| Compound | Space group | Functional | Remark | Result | experimental value |
|---|---|---|---|---|---|
| chalcopyrite CuAlSe2 | I-42d | LDA | - | theoretical band gap 1.01 eV | band gap = 2.6 eV |
| hcp Y | - | vdW-DF2 | - | magnetic moment 0.00 μB/atom | - |
| chalcopyrite CuGaTe2 | - | GGA-PBEsol | - | volume 26.8 Å³/atom | - |
| NaCl-type TbN | - | r2SCAN0 | - | volume 14.8 Å³/atom | volume = 15.01 Å³/atom (diffraction) |
| siderite (FeCO3) | R-3c | HSE06+D3 | D3 may have made this false | theoretical band gap 3.70 eV | - |
| KSb | P21/c | RPBE | - | theoretical band gap 0.66 eV | band gap = 0.9 eV |
| Ba3NiTa2O9 | P-3m1 | B3LYP | - | static dielectric constant 31.1 | static permittivity = 23 (polycrystal, microwave permittivity) |
| CsTmZnTe3 | Cmcm | revPBE+D3 | - | volume 34.2 Å³/atom | volume = 34.86 Å³/atom (153 K, diffraction) |